Simulation summary

| formula | symmetry | case | method | remark | volume [Å³ per atom] | expt. |
|---|---|---|---|---|---|---|
| trigonal C1 Ge1 Si1 Sn1 | P3m1, trigonal | - | DFT-PBEsol | - | 18.3 | - |
| Li3Bi | P63/mmc | - | PBEsol+D3(BJ) | - | 19.3 | - |
| InPbTe2 | P4/mmm | - | DFT-r2SCAN | - | 32.8 | - |
| rhombohedral C2 Hf1 Si1 | R3m, rhombohedral | - | DFT-PBEsol | - | 13.0 | - |
| PtNiGe2 | Pmc21 | - | DFT-PBE | - | 15.3 | - |
| orthorhombic InS (indium monosulfide) | Pnnm, orthorhombic | - | MACE-MPA-0 (machine-learned potential) | doubtful: it relaxed to a cell whose proportions differ from the given one's by over 8% | 24.9 | volume = 23.29 Å³/atom (diffraction) |
| orthorhombic Cl2 Co1 H4 O2 | Immm, orthorhombic | - | DFT-PBE | doubtful: the cell's symmetry or starting geometry may have kept it from a lower structure | 13.5 | Cl2 Co1 H4 O2 (C2/m): volume = 12.02 Å³/atom (5 K, diffraction) |
| tetragonal Ca2 Cu1 Fe1 O4 | P4/mmm, tetragonal | +2.4% equibiaxial strain in (001) | DFT-PBEsol | - | 12.0 | - |
| monoclinic ordered In0.25Ga0.5Al0.25As | Pm, monoclinic | under uniaxial strain of +2.4% in the [010] direction | PET-MAD-S 1.6 (machine-learned potential) | - | 24.4 | - |
| rhombohedral Co3 Pt1 Si4 | R3, rhombohedral | under uniaxial strain of -1% in the [0001] direction | GFN1-xTB (tight binding) | - | 12.5 | - |
| Ga3Al3N3As2P | P31m | - | DFT-PBEsol | - | 16.1 | - |
| CuAu-type In0.5Ga0.5As | - | +1.5% equibiaxial strain in (001) | revPBE | - | 27.6 | - |